[r2SCAN] SrZn2Sb2 in I4/mmm: volume = 26 Å³ per atom; vs lab value: SrZn2Sb2 (P-3m1): volume 27.06 Å³/atom (diffraction)
[r²SCAN+rVV10] Sr2AsCl in R-3m: formation energy = -2.0 eV per atom
[r2SCAN] Mn2FeAl4 in C2/m: volume = 14 Å³ per atom
[r2SCAN] Pr3RuCl3 in Pnma: ratio of the second-greatest to the greatest of the three principal plasma energies = 0.43, share of sunlight that a flat surface absorbs = 65 %, transmittance of daylight through a film 10 nm thick = 44 %, plasmonic quality −ε1/ε2 at 633 nm = 0.00, reflectance at 633 nm = 38 %, contrast of the reflectance between polarisations at 633 nm = 12 points
[r2SCAN] BaMg5Sn2 in Immm: density = 3.77 g/cm³, energy above competing phases = 23 meV/atom, cohesive energy = 2.47 eV/atom, states at Fermi level = 0.23 per eV per atom
[r²SCAN+rVV10, with independent particles] Pt2ZnGa in P4/mmm: film's extinction coefficient k at 193 nm = 1.95, film's refractive index n at 193 nm = 2.13, thickness for an optical density of 3 at 193 nm = 54 nm
[HSE06] Lu2(CN2)3 in R-3c: formation energy = -0.8 eV per atom
[r²SCAN+rVV10] Ag3TaTe2Se2 in Cmm2: bulk modulus = 24 GPa
[HSE06] FeNbO4 in C2/m (remark: without scattering by spins): lattice thermal conductivity along a at 300 K by the Boltzmann equation in HSE06 = 7.59 W/(m K), lattice thermal conductivity along b at 300 K by the Boltzmann equation in HSE06 = 10.75 W/(m K), lattice thermal conductivity along c at 300 K by the Boltzmann equation in HSE06 = 6.77 W/(m K), mean lattice thermal conductivity with one isotope of each element at 300 K by the Boltzmann equation in HSE06 = 8.41 W/(m K), lattice thermal conductivity in its best direction at 300 K by the Boltzmann equation in HSE06 = 10.75 W/(m K)
[HSE06] BaGa2O4 in P63 (remark: without LO-TO splitting): highest zone-center phonon = 810 cm⁻¹
[r2SCAN] Nb4GaC2 in P63/mmc, (0001) surface: surface energy = 2.5 J/m²
[r2SCAN] MnFe2B4 in Immm: shear modulus = 170 GPa, Young's modulus = 411 GPa
[r2SCAN] Sr2PbO4 in Pbam: shear modulus = 49 GPa, Young's modulus = 128 GPa
[phonons alone in r²SCAN, at 300 K] Cu8Be in I4/mmm, spin-orbit: if heavy: phonon-limited resistivity at 300 K = 3.11 μΩ cm, mean free path of electrons at 300 K in r2SCAN, with any correction for spin-orbit coupling = 27.2 nm
[r2SCAN] Ni2MnIrO8 in Cmmm: formation energy = -1.2 eV per atom
[HSE06] Li2CN2 in I4/mmm: magnetic moment = 0.0 μB per atom